When MoWSSe3 (P3m1, trigonal) (+0.8% [11-20] uniaxial strain) is calculated with PBE+D3(BJ), the lattice parameter a is 3.249 Å, the unit-cell edge length c is 25.17 Å, the theoretical density is 7.883 g/cc, the mean nearest-neighbour distance is 2.488 Å, the smallest first-neighbour distance of sulfur is 2.411 Å and the longest S bond length in the first coordination shell is 2.424 Å.
We ran DFT-LDA on an ultrathin sheet of ordered Mo0.5W0.5Te2 and found that its lattice parameter a is 3.475 Å, its b is 6.020 Å, its mean nearest-neighbour distance is 2.696 Å, its distance between the outermost atomic planes is 3.607 Å, its smallest first-neighbour distance of tungsten is 2.699 Å and its longest W bond length in the first coordination shell is 2.701 Å.
When Ta2ScYO8 (C2, monoclinic) ((001)-plane biaxial strain: +0.5%) is calculated with GGA-PBE, the lattice parameter a is 6.927 Å, the b is 10.94 Å, the unit-cell edge length c is 5.024 Å, the theoretical density is 7.210 g/cc, the mean nearest-neighbour distance is 1.967 Å and the smallest first-neighbour distance of oxygen is 1.886 Å.
When Fe5Mo3 (Im-3m) (+3.6% biaxial strain in the (111) plane) is calculated with GGA-PBE, the lattice parameter a is 6.031 Å, the theoretical density is 8.607 g/cc, the mean nearest-neighbour distance is 2.505 Å, the smallest first-neighbour distance of molybdenum is 2.505 Å, the longest Mo bond length in the first coordination shell is 2.646 Å and the out-of-plane strain normal to (111) is -2.545 %.
Experimentally, unstrained SiO2 (β-quartz, P6222) has a = 5.01, c = 5.47 Å and a density of 2.53 g/cm³. When SiO2 (P6_222, hexagonal) (-2.4% [1-100] uniaxial strain) is calculated with GGA-PBEsol, the lattice parameter a is 4.999 Å, the unit-cell edge length c is 5.635 Å, the theoretical density is 2.421 g/cc, the mean nearest-neighbour distance is 1.614 Å, the smallest first-neighbour distance of oxygen is 1.613 Å and the longest O bond length in the first coordination shell is 1.617 Å.
We ran rev-vdW-DF2 on Sc2Ge2Te5 (P-3m1, trigonal) and found that its lattice parameter a is 4.169 Å, its unit-cell edge length c is 17.06 Å, its theoretical density is 5.646 g/cc, its mean nearest-neighbour distance is 2.917 Å, its smallest first-neighbour distance of tellurium is 2.843 Å and its longest Te bond length in the first coordination shell is 3.064 Å.
When ordered Ga0.75Al0.25As (P3m1, trigonal) (-1.5% [0001] uniaxial strain) is calculated with GGA-PBEsol, the lattice parameter a is 4.023 Å, the unit-cell edge length c is 13.01 Å, the theoretical density is 4.881 g/cc, the mean nearest-neighbour distance is 2.451 Å, the smallest first-neighbour distance of aluminum is 2.450 Å and the longest Al bond length in the first coordination shell is 2.451 Å.
When Mn4Er3Si4 (Immm, orthorhombic) is calculated with GGA-PBE, the lattice parameter a is 4.021 Å, the b is 6.804 Å and the unit-cell edge length c is 13.36 Å.
We ran GGA-PBEsol on Cr2CN (R-3m, rhombohedral) (ISPIN = 1) and found that its lattice parameter a is 2.839 Å, its unit-cell edge length c is 13.99 Å, its theoretical density is 6.636 g/cc and its mean nearest-neighbour distance is 2.002 Å.
When ordered Ta0.4Nb0.6N (Cm, monoclinic) is calculated with GGA-PBE, the lattice parameter a is 12.64 Å, the b is 2.957 Å, the unit-cell edge length c is 5.879 Å, the theoretical density is 10.79 g/cc, the mean nearest-neighbour distance is 2.230 Å and the conventional unit-cell parameter β is 95.55 °.
When Mn2BiScO6 (R3, rhombohedral) is calculated with GGA-PBEsol, the lattice parameter a is 5.333 Å, the unit-cell edge length c is 13.83 Å, the theoretical density is 6.725 g/cc, the mean nearest-neighbour distance is 2.020 Å, the smallest first-neighbour distance of scandium is 2.112 Å and the longest Sc bond length in the first coordination shell is 2.176 Å.
When Bi4Ni3Tb3 (I-43d, cubic) is calculated with GGA-PBE, the lattice parameter a is 9.716 Å.
We ran PBE+U on Co4YCaO7 (C2, monoclinic) and found that its lattice parameter a is 8.717 Å, its b is 8.785 Å, its unit-cell edge length c is 6.144 Å and its conventional unit-cell parameter β is 134.5 °.
In the lab, unstrained In2Zn3S6 (P3m1) shows a = 3.87, c = 18.9 Å (diffraction). In the lab, unstrained In2Zn3S6 (hexagonal) shows a density of 4.31 g/cm³ (calculated from lattice parameters). We ran r2SCAN+D3(BJ) on In2Zn3S6 (P3m1, trigonal) (+2.25% [1-100] uniaxial strain) and found that its lattice parameter a is 3.914 Å, its unit-cell edge length c is 18.00 Å, its theoretical density is 4.362 g/cc, its mean nearest-neighbour distance is 2.371 Å, its smallest first-neighbour distance of indium is 2.441 Å and its longest In bond length in the first coordination shell is 2.710 Å.
We ran GGA-PBEsol on Ti2CoAl3 (Pmm2) and found that its lattice parameter a is 3.838 Å, its b is 3.919 Å, its unit-cell edge length c is 11.51 Å, its theoretical density is 4.518 g/cc and its mean nearest-neighbour distance is 2.626 Å.
We ran GGA-PBE on GaAl3P2Sb2 (R3m) and found that its lattice parameter a is 4.152 Å, its unit-cell edge length c is 40.80 Å, its theoretical density is 3.731 g/cc and its mean nearest-neighbour distance is 2.483 Å.
When LuNi4P2 (P42/mnm) is measured, a = 7.047, c = 3.583 Å (powder X-ray diffraction). We ran GGA-PBE on LuNi4P2 (P42/mnm) and found that its lattice parameter a is 7.024 Å and its unit-cell edge length c is 3.580 Å.
When Fe2CuS4 (Fd-3m, cubic) (P = 1.5 GPa) is calculated with r²SCAN, the lattice parameter a is 9.504 Å, the theoretical density is 4.696 g/cc, the mean nearest-neighbour distance is 2.240 Å and the Fe-site bond length averaged over the 6 nearest neighbours is 2.285 Å.
When MnIrBa2O6 (I4/mmm, tetragonal) is calculated with PBE+U, the lattice parameter a is 5.872 Å and the unit-cell edge length c is 8.149 Å.
When Pt5W2Ta3 (P4/mmm, tetragonal) ((001)-plane biaxial strain: -2.25%) is calculated with GGA-PBEsol, the lattice parameter a is 2.697 Å, the unit-cell edge length c is 20.83 Å, the theoretical density is 20.68 g/cc, the mean nearest-neighbour distance is 2.697 Å, the smallest first-neighbour distance of platinum is 2.697 Å and the longest Pt bond length in the first coordination shell is 2.851 Å.
We ran r²SCAN on Ti3Hf4N7 (C2/m, monoclinic) (+1% [010] uniaxial strain) and found that its lattice parameter a is 13.64 Å, its b is 3.148 Å, its unit-cell edge length c is 7.633 Å, its theoretical density is 10.47 g/cc, its mean nearest-neighbour distance is 2.168 Å and its smallest first-neighbour distance of titanium is 2.157 Å.
When SnHgSe3 (P3m1, trigonal) (+2.4% [11-20] uniaxial strain) is calculated with PBE+D3(BJ), the lattice parameter a is 3.987 Å, the unit-cell edge length c is 9.094 Å, the theoretical density is 7.270 g/cc, the mean nearest-neighbour distance is 2.712 Å, the smallest first-neighbour distance of tin is 2.732 Å and the longest Sn bond length in the first coordination shell is 2.871 Å.
We ran GGA-PBEsol on ordered Ge0.75Si0.25 (Pmn2_1, orthorhombic) (-0.75% [001] uniaxial strain) and found that its lattice parameter a is 3.968 Å, its b is 6.535 Å, its unit-cell edge length c is 6.803 Å, its theoretical density is 4.631 g/cc, its mean nearest-neighbour distance is 2.401 Å and its smallest first-neighbour distance of germanium is 2.390 Å.
We ran PBE+D3(BJ) on ordered GaSe0.75S0.25 (P3m1, trigonal) and found that its lattice parameter a is 3.739 Å, its unit-cell edge length c is 15.78 Å, its theoretical density is 4.762 g/cc and its mean nearest-neighbour distance is 2.445 Å.